Computed values

Task: estimate the evGW0@r2SCAN result for NiAs-type MgTe [P63/mmc] (+1.5% biaxial strain in the (0001) plane, other dimensions held).
Answer: calculated band gap 1.89 eV
In experiments on unstrained MgTe (F-43m), the band gap is 3.6 eV.

Q: What does HSE06 give for InGa2AlSb4 [No. 8]?
A: The calculated band gap is 0.88 eV.

Q: What does MN15 give for Ag2SiS3 [No. 36]?
A: The calculated band gap is 4.05 eV.

Task: estimate the r2SCAN-L result for Rb2InScS4 [No. 164].
Answer: calculated band gap 2.20 eV

Q: What does HSE06 give for Sn3S2Se [Immm]?
A: The calculated band gap is 0.00 eV.

Q: What does PBEsol give for lithium metathioborate [No. 122]?
A: The calculated band gap is 2.21 eV.

Q: What does HSE12 give for Sr5Mg [R32]?
A: The calculated band gap is 0.00 eV.

Task: estimate the PBEsol result for Hf2Zr2O [P4/mmm].
Answer: calculated band gap 0.00 eV

Task: estimate the HSE12 result for InScAl3N5 [No. 160] (+2.4% uniaxial strain along [0001], other dimensions held).
Answer: calculated band gap 2.93 eV

Q: What does HSE06 give for Al5N2P2As [No. 160]?
A: The calculated band gap is 0.00 eV.

Task: estimate the RS-DDH result for SrS [P63/mmc].
Answer: calculated band gap 4.19 eV
As measured, SrS (Fm-3m) has a band gap of 4.1 eV.

Q: What does MS2 give for CaPd2AsP3 [No. 44] (+2.4% biaxial strain in the (001) plane)?
A: The calculated band gap is 0.00 eV.

Task: estimate the HSEsol result for Cd2SSe [No. 160] (-3% biaxial strain in the (0001) plane).
Answer: calculated band gap 1.39 eV

Task: estimate the PBEsol result for HfZr2Ga3Al6 [No. 69].
Answer: calculated band gap 0.00 eV

Q: What does LDA give for Ba2Sb2S5 [No. 14]?
A: The calculated band gap is 1.02 eV.

Task: estimate the r2SCAN+SOC result for Y3PdAg2 [No. 123] (on the lattice of Sc3PdAg2).
Answer: calculated band gap 0.00 eV

Task: estimate the HSE06 result for La3As2Bi [No. 164].
Answer: calculated band gap 0.00 eV

Q: What does Hartree-Fock give for MgZn3O4 [No. 166]?
A: The calculated band gap is 12.67 eV.
Measurements on MgZn3O4 (alloy, P63mc) find a band gap of 3.83 eV (film, optical absorption).

Q: What does LDA give for Ga6AlAsSb6 [No. 44] (-0.5% uniaxial strain along [100])?
A: The calculated band gap is 0.00 eV.

Q: What does HISS+SOC give for NaCu2VSe4 [P-42m] (on the lattice of AgCu2VSe4)?
A: The calculated band gap is 2.10 eV.

Task: estimate the HISS result for PdNiGeSi [No. 26].
Answer: calculated band gap 0.00 eV

Q: What does HSE06 give for InGa2AlN2As2 [Pm] (at 2 GPa)?
A: The calculated band gap is 0.00 eV.

Task: estimate the HSE06 result for Sn3O2I2 [No. 12].
Answer: calculated band gap 1.47 eV

Q: What does HSE06 give for Zr2Cu3Ga [No. 166]?
A: The calculated band gap is 0.00 eV.